Calculated properties

Crystal; Space group; Case; Method; Remark; Result; expt.
(101) C16 Zr2Ni surface; I4/mcm, #140; 10.2 Å thick layer; r²SCAN; doubtful: it includes the strain energy of another functional's geometry; surface energy σ 1.86 J/m²; -
EuO; Fm-3m; (001) surface, 5.1 Å film; PBE; -; largest local spin magnetic moment μ_spin 6.559 μB; -
(010) BaSnS2 surface; P21/c, #14; 12.5 Å thick layer; PBE; -; electron affinity 2.06 eV; -
PbSe; -; (110) film, about 13 Å thick, with Ge for the outermost Pb; LDA; -; electron affinity 4.99 eV; -
(100) TaW surface; Cmmm, #65; 4.8 Å thick layer; PBEsol; -; vacuum work function 3.85 eV; -
MoRuN2; Pnnm, #58; -; PBE; -; volume per atom 9.9 Å^3/atom; -
(100) ordered Sn0.5Si0.5 surface; Pmma, #51; hydrogen-terminated film, 10.5 Å thick; PBE+D3(BJ); -; VBM depth below vacuum 4.52 eV; -
(11-20) TiNbC2 surface; R-3m, #166; 4.6 Å thick layer; PBEsol; -; surface energy σ 3.81 J/m²; -
CrOBr; Pmmn, #59; ultrathin sheet, 2-layer; LDA; -; net magnetic moment μ 1.00 μ_B/atom; -
RuNi3; Pmmn, #59; -; PBEsol; -; DOS within ~0.2 eV of E_F 1.810 states/eV per atom; -
CoTaNbO6; Cm; -; PBEsol; -; net magnetic moment μ 0.33 μ_B/atom; -
ZrTiNiSi3; Amm2, #38; -; PBEsol; -; formation enthalpy -0.61 eV/atom; -
InPb4Te5; I4/mmm, #139; -; r²SCAN; doubtful: it includes the strain energy of another functional's geometry; formation enthalpy -0.46 eV/atom; -
HfPtSi; Pnma; (010) surface, 3.9 Å film; LDA; -; vacuum work function 4.74 eV; -
MgIn2S4; I41/amd, #141; Na on the Mg site, substitution level 1/4; SevenNet-l3i5 (machine-learned potential); -; substitutional energy 1.14 eV; -
(11-20) PdNiSeTe surface; P3m1, #156; 4.0 Å thick layer; LDA; -; DOS within ~0.2 eV of E_F 1.140 states/eV per atom; -
MgIn2Se4; R-3m, #166; -; PBE+D3(BJ); -; volume per atom 27.0 Å^3/atom; -
(101) defect stannite ZnIn2Se4 surface; I-42m, #121; 5.1 Å thick layer; PBE+D3; doubtful: it includes the strain energy of another functional's geometry; surface energy σ 0.50 J/m²; -
HfTiNi2Sn2; Pmn21; (110) surface, 11.5 Å film; WC; -; electron affinity 3.84 eV; -
Pb5S3SeTe; R3m, #160; In on the Pb site (site 1 of 5), substitution level 1/20; LDA; doubtful: it includes the strain energy of another functional's geometry; substitutional energy 0.44 eV; -
Ag2PdSn; P3m1, #156; -; PET-OMAD-S (machine-learned potential); -; volume per atom 18.0 Å^3/atom; -
As2Sb2SeTeS4; -; ultrathin sheet; HSE06@PBE; doubtful; VBM depth below vacuum 5.64 eV; -
Bi2O2Se; I4/mmm; -; r²SCAN; -; volume per atom 18.7 Å^3/atom; volume = 18.49 Å³/atom (diffraction)
Mg4Zn4TeSe7; Pm, #6; -; PBE; -; electron effective mass 0.13 mₑ; -
LiSiNO; Pca21, #29; Cd on the Li site, substitution level 1/8; HSE06; doubtful; total spin magnetic moment of the cell 1 μB; -
(110) TaVRu2 surface; P4/mmm, #123; 8.3 Å thick layer; r²SCAN; -; vacuum work function 4.76 eV; -
FeB; -; (001) slab, film thickness ~7 Å; PBE; -; "lattice parameter a 2.892 Å; b-axis length 7.526 Å; nearest-neighbor distance averaged over all atoms 1.940 Å; separation of the outermost nuclei along the surface normal 5.808 Å"; -
hexagonal GaS; -; -; PBE+D3(BJ); -; formation enthalpy -0.73 eV/atom; formation enthalpy = -209.2 kJ/mol (298.15 K)
η2-AlCu; C2/m; -; PBE; -; "lattice parameter a 12.10 Å; b-axis length 4.098 Å; lattice parameter c 6.923 Å; volumetric mass density 5.329 g/cm³; nearest-neighbor distance averaged over all atoms 2.472 Å; lattice angle β of the conventional cell 124.7 °"; density = 5.31 g/cm³ (η)
(001) bcc Fe surface; Im-3m, #229; 11.2 Å thick layer; PBE; -; vacuum work function 3.96 eV; work function = 4.68 eV (bcc, single crystal, (001) face)
Ge3SnSi2N8; Pm; -; PBE; -; volume per atom 12.6 Å^3/atom; -
Ge2Si3; C2/m; -; HSE06; -; theoretical bandgap 0.99 eV; -